At the rev-vdW-DF2 level, orthorhombic Cs3Li2GeAsP2 in C222, No. 21 shows a volume per atom of 28 Å3/atom.
At the r²SCAN level, monoclinic Ir2PbSn3Ge2 in P21, No. 4 shows a volume per atom of 22 Å3/atom.
According to r2SCAN+rVV10, hexagonal Mo2Te3S in P63/mmc, No. 194 has a volume per atom of 24 Å3/atom.
At the r²SCAN level, tetragonal BaLaPt2Si6 in P4mm, No. 99 shows a volume per atom of 19 Å3/atom.
At the r²SCAN level, Ca7Mn16BeAs16 in Pm shows a volume per atom of 21 Å3/atom.
At the r²SCAN level, orthorhombic BaSc2TeSe3 in Cmcm, No. 63 shows a volume per atom of 28 Å3/atom.
According to r²SCAN, orthorhombic ZrTi3N4 in Cmmm, No. 65 has a volume per atom of 10 Å3/atom.
At the vdW-DF-cx level, hexagonal tantalum disulfide in P-62c, No. 190 shows a volume per atom of 20 Å3/atom. Measurements on TaS2 (Fmm2) find a volume of 35.06 Å³/atom (diffraction).
According to r²SCAN, Ti14W4B4C17 in R-3m has a volume per atom of 10 Å3/atom.
According to r²SCAN, monoclinic Zr19TiSnSb12N3 in Cm, No. 8 has a volume per atom of 21 Å3/atom.
At the r²SCAN level, hexagonal Hf2ZrNbWC5 in P63mc, No. 186 shows a volume per atom of 12 Å3/atom.
At the HSE06+D3 level, rhombohedral lutetium(III) telluride in R-3m, No. 166 shows a volume per atom of 31 Å3/atom.
At the r²SCAN level, cubic Ti7CuC6N2 in Fm-3m, No. 225 shows a volume per atom of 10 Å3/atom.
At the r²SCAN level, monoclinic Ti9Ta3Sn6C8 in Pm, No. 6 shows a volume per atom of 14 Å3/atom.
According to r2SCAN+rVV10, rhombohedral SnGe17As2 in R3m, No. 160 has a volume per atom of 23 Å3/atom.
At the r2SCAN+rVV10 level, hexagonal KTa14Si14N35 in P-6, No. 174 shows a volume per atom of 12 Å3/atom.